{"formula": "Zr2N2Se", "sg": "#164", "xc": "DFT (r2SCAN)", "atomic volume [Å3/atom]": 15}
{"formula": "KBaCePaO6", "sg": "#216", "xc": "hybrid DFT (HSE06)", "calculated bandgap [eV]": 4.1}
{"formula": "CsLaS2", "sg": "#166", "case": "window: 120 400", "xc": "DFT (r2SCAN)", "frequency of the most intense Raman mode in the 120–400 cm⁻¹ range [1/cm]": 185, "dS/dΩ of the strongest Raman line within 120–400 cm⁻¹ [10⁻⁹ per cm and steradian]": 280.7, "Raman efficiency summed over all non-longitudinal modes between 120 and 400 cm⁻¹ [10⁻⁹ per cm and steradian]": 317.3, "peak area of the strongest Raman mode in the 120–400 cm⁻¹ region normalized to the area of the entire spectrum [%]": 88, "highest Γ-point phonon frequency without LO–TO splitting [1/cm]": 243}
{"formula": "NaCa3N", "sg": "P63/mmc", "xc": "a learned potential, quasi-harmonic to first order, on a structure that the potential relaxed and DFT didn't", "coefficient of linear thermal expansion parallel to c at 300 K (machine learning force field) [×10⁻⁶ K⁻¹]": 16.3}
{"formula": "NaNbO2", "sg": "P-6m2", "xc": "DFT (r2SCAN)", "average electron effective mass [m0]": 1.37}
{"formula": "KAlSiO4", "sg": "#82", "xc": "DFT (r2SCAN)", "highest piezoelectric coupling k² for thickness-longitudinal vibration [%]": 8.0, "maximum longitudinal piezoelectric stress coefficient [C/m²]": 0.58, "hydrostatic piezoelectric strain constant [pC/N]": 0.0}
{"formula": "YRhGa2", "sg": "#63", "xc": "phonons alone in PBEsol, at 300 K", "electron MFP at 300 K [nm]": 2.8}
{"formula": "GeOF2", "sg": "#15", "xc": "hybrid DFT (HSE06)", "calculated bandgap [eV]": 4.6}
{"formula": "CdAl2S4", "sg": "#121", "xc": "DFT (r2SCAN)", "calculated bandgap [eV]": 3.1, "expt.": "CdAl2S4 (I-4): band gap 3.82 eV (single crystal, 295 K, transmittance and reflectance)"}
{"formula": "PtS", "sg": "#84", "xc": "r²SCAN+D4", "electron DOS mass [m0]": 0.72, "smallest vertical gap to the next band up among states near the conduction band edge [eV]": 1.54, "electron effective mass in the lightest direction [m0]": 0.56, "electron effective mass in the heaviest direction [m0]": 1.01, "splitting between the lowest and next conduction bands at the conduction band minimum [eV]": 1.56, "DOS effective mass m_d* for holes [m0]": 3.40}
{"formula": "NaAgBi2S4", "sg": "#166", "xc": "DFT (r2SCAN)", "calculated bandgap [eV]": 1.2}
{"formula": "NbP2", "sg": "#12", "xc": "PBEsol, fully quasi-harmonic", "direction-averaged CLTE (PBEsol, full QHA, T = 300 K) [×10⁻⁶ K⁻¹]": 5.3}